Within r²SCAN+rVV10, BaAlPbH (P3m1, no. 156) is found to have a volume of 24.8 Å³/atom.

Mg3VO4 (Pm-3m, no. 221) was studied in r²SCAN+U, where its volume equals 9.6 Å³/atom.

MnFe3Co8Ga4 (R-3m, no. 166) was studied in r2SCAN, where its volume equals 11.4 Å³/atom.

Rh2HfGe (Cmcm, no. 63) was studied in r2SCAN, where its volume equals 15.8 Å³/atom.

YZrCo2Al (Imm2) was studied in r2SCAN, where its volume equals 17.4 Å³/atom.

Within r2SCAN, Ho4B6O15 (C2/c) is found to have a volume of 9.4 Å³/atom.

Na3USe4 (Cmmm, no. 65) was studied in r²SCAN+rVV10, where its volume equals 25.2 Å³/atom.

Within r²SCAN+rVV10, ScInGeBr6 (P312, no. 149) is found to have a volume of 32.6 Å³/atom.

Within r2SCAN, Ta4Ni9Cu3 (Pmm2, no. 25) is found to have a volume of 12.2 Å³/atom.

eta-Nb3Fe3N (Fd-3m, no. 227) was studied in r2SCAN, where its volume equals 13.4 Å³/atom.

Within r²SCAN+rVV10, Sc2Te3 (R-3c, no. 167) is found to have a volume of 30.1 Å³/atom. In experiments on Sc2Te3 (Fddd), the volume is 29.41 Å³/atom (298 K, diffraction).

CuMn2Cl6 (C2/m, no. 12) was studied in r²SCAN+U+rVV10, where its volume equals 22.2 Å³/atom.

Ca2Au7Sn2 (C2/m) was studied in r2SCAN, where its volume equals 21.5 Å³/atom.

Within r²SCAN+rVV10, Ba3InO (Pm-3m, no. 221) is found to have a volume of 32.8 Å³/atom.

Within r²SCAN+rVV10, K2PtSeS (Imm2, no. 44) is found to have a volume of 25.0 Å³/atom.

C8H18Cu3N12O6S2 (P-1, no. 2) was studied in r²SCAN+rVV10, where its volume equals 10.8 Å³/atom.

Within r2SCAN, Rh2ZnSn (P4/mmm, no. 123) is found to have a volume of 15.0 Å³/atom.

C8H7CuF3N4O4S (Cc, no. 9) was studied in r²SCAN+rVV10, where its volume equals 10.3 Å³/atom.

Within r²SCAN+U+rVV10, In4CrCl6 (P4/mnc, no. 128) is found to have a volume of 26.9 Å³/atom.

Within r2SCAN, Ca4RuSn (C2/c, no. 15) is found to have a volume of 29.3 Å³/atom.

Ag5AsO6 (C2/m, no. 12) was studied in r2SCAN, where its volume equals 12.7 Å³/atom.

Within r²SCAN+rVV10, BaCaBiBr (R-3m, no. 166) is found to have a volume of 39.1 Å³/atom.

Sc4PdZnAl2 (R-3m, no. 166) was studied in r2SCAN, where its volume equals 18.9 Å³/atom.

Within r2SCAN, Nb12NiAl3 (Pmmm, no. 47) is found to have a volume of 17.1 Å³/atom.

Within r²SCAN+rVV10, CaYbAg2Bi2 (P3m1, no. 156) is found to have a volume of 25.8 Å³/atom.

Within r2SCAN, glauberite (Na2Ca(SO4)2) is found to have a volume of 12.6 Å³/atom. When it is measured, the volume is 12.78 Å³/atom (diffraction).

Ac2Ni2Se (R-3m) was studied in r²SCAN+rVV10, where its volume equals 25.1 Å³/atom.

Y5Al2Bi2 (Cmce, no. 64) was studied in r²SCAN+rVV10, where its volume equals 28.1 Å³/atom.

Within r²SCAN+rVV10, CuTe (P-3m1, no. 164) is found to have a volume of 23.5 Å³/atom. Measurements on CuTe (Pmmn) find a volume of 22.45 Å³/atom (diffraction).

Zn2InSb2 (P-3m1, no. 164) was studied in r²SCAN+rVV10, where its volume equals 24.5 Å³/atom.

Within r2SCAN, Hf6P2S (C2/m, no. 12) is found to have a volume of 18.5 Å³/atom.

MnSc2ZrS6 (R3, no. 146) was studied in r2SCAN, where its volume equals 21.0 Å³/atom.